{"formula": "Ba₂Co(PO₄)₂", "sg": "No. 14", "xc": "r2SCAN+U", "volume [Å³ per atom]": 14.7, "observed": "volume = 14.55 Å³/atom (diffraction)"}
{"formula": "Sc₂Se₃", "sg": "No. 166", "xc": "r2SCAN+rVV10", "volume [Å³ per atom]": 25.6}
{"formula": "Cr2Pu5S12", "sg": "C2/m", "xc": "DFT-r2SCAN", "volume [Å³ per atom]": 22.6}
{"formula": "Ni₂Ir", "sg": "No. 63", "xc": "DFT-r2SCAN", "volume [Å³ per atom]": 12.1}
{"formula": "SmFeSi", "sg": "No. 129", "xc": "DFT-r2SCAN", "volume [Å³ per atom]": 19.0}
{"formula": "Ni₉PdSb₂", "sg": "No. 123", "xc": "DFT-r2SCAN", "volume [Å³ per atom]": 12.3}
{"formula": "DyScSb", "sg": "No. 129", "xc": "r2SCAN+rVV10", "volume [Å³ per atom]": 25.2}
{"formula": "MgTa₂B₆", "sg": "No. 191", "xc": "DFT-r2SCAN", "volume [Å³ per atom]": 9.1}
{"formula": "KSc5Po8", "sg": "C2/m", "xc": "r2SCAN+rVV10", "volume [Å³ per atom]": 33.4}
{"formula": "Ba₂Rh₂Sn₂N", "sg": "No. 12", "xc": "DFT-r2SCAN", "volume [Å³ per atom]": 25.6}
{"formula": "Cs₂K₂OCl₂", "sg": "No. 139", "xc": "r2SCAN+rVV10", "volume [Å³ per atom]": 32.0}
{"formula": "Fe2MoSi", "sg": "P4/mmm", "xc": "DFT-r2SCAN", "volume [Å³ per atom]": 12.4}